Compound & Space group & Case & Functional & Volume per atom [Å³/atom] & experimental value \\
\hline
Pb$_{4}$Po$_{3}$Te & Pm-3m & - & DFT (PBEsol) & 35.0 & - \\
RuTiBa$_{4}$O$_{8}$ & Cmmm & - & r2SCAN meta-GGA & 15.4 & - \\
TaTe$_{2}$ (tantalum(IV) telluride) & R-3m & - & optB88-vdW & 29.0 & TaTe2 (C2/m): volume 26.32 Å³/atom (diffraction) \\
Na$_{6}$AsPS$_{8}$ & Pm & +2% [001] uniaxial strain & SG4 & 26.6 & - \\